Calculated properties

DFT (PBEsol) run on As₃MgRh₄Sr₂ (space group C222), substitutional Au on the Rh site (site 2 of 3), 1 of 12 replaced finished: substitution energy = 1.2 eV
DFT (r2SCAN) run on Pt₄SrY₄ (space group C2/m) finished: density = 8.802 g/cm³, mean distance to the nearest neighbour = 2.895 Å, lattice constant a = 10.31 Å, lattice constant b = 3.815 Å, lattice constant c = 12.08 Å, β of the conventional cell = 103.6 °
hybrid DFT (HSE06) run on As₄Ca₂Cu₃Mg (space group P-4m2), substitutional Au on the Cu site (4-fold site), 1 of 12 replaced finished: substitution energy = 0.0 eV
HISS run on GdInPt₂ (space group P6₃/mmc), (10-10) facet, thickness t = 3.9 Å (remark: doubtful) finished: work function = 3.6 eV
DFT (r2SCAN) run on Cs3RbHg2Sn2 (space group Pm), Sr substituting for Rb, 1 in 4 finished: lattice constant a = 6.860 Å, lattice constant b = 6.960 Å, lattice constant c = 7.830 Å, mean distance from the doped site to its 15 nearest neighbours = 4.293 Å, change in volume per atom = -2.758 %
DFT (LDA) run on AsN₂SbTi₄ (space group P-6m2), substitutional Ge on the As site, 1 of 4 replaced (remark: doubtful: it includes the strain energy of another functional's geometry) finished: substitution energy = 0.7 eV
DFT (r2SCAN) run on Sr2N2Cl (space group C2/c) finished: lattice constant a = 14.65 Å, lattice constant b = 4.105 Å, lattice constant c = 6.782 Å, density = 3.979 g/cm³, mean distance to the nearest neighbour = 2.086 Å, β of the conventional cell = 102.4 °
DFT (r2SCAN) run on CuK₂Sb (space group Cmcm), substitutional Na on the K site, 1 of 16 replaced finished: lattice constant a = 10.47 Å, lattice constant b = 7.963 Å, lattice constant c = 6.144 Å, mean distance from the doped site to its 15 nearest neighbours = 3.800 Å, change in volume per atom = -1.560 %
AM05 run on AgAl₂AuSc₂ (space group P3) finished: density of states within about 0.4 eV of the Fermi level = 0.444 states/eV per atom
DFT (r2SCAN) run on Ti4Fe5Ga (space group P4/mmm), (110) surface, 6.2 Å film (remark: doubtful) finished: net moment = 0.5 μB/atom
PET-MAD-S 1.6 (machine-learned potential) run on Cd2SnPbP3Sb (space group P1) finished: transverse speed of sound in a polycrystal = 1.994 km/s, elastic Debye temperature = 217.9 K
DFT (PBEsol) run on STi (space group P-6m2), substitutional W on the Ti site, 1 of 18 replaced finished: density of states within about 0.4 eV of the Fermi level = 0.363 states/eV per atom
HSEsol run on IrSn₄ (space group P4/nbm) finished: computed band gap = 0.0 eV; vs observed: IrSn4 (I41/acd): band gap 0 eV (a metal, no gap)
LDA+U run on NaVO2F2 (space group P21), Ti substituting for V, 1 in 4 (remark: doubtful) finished: computed widest gap near the Fermi level = 1.892 eV
DFT (r2SCAN) run on RhSnU (space group P-62m) finished: energy of formation = -0.7 eV/atom
PBEsol+SOC run on Au₂GaMn (space group Fm-3m) finished: computed band gap = 0.0 eV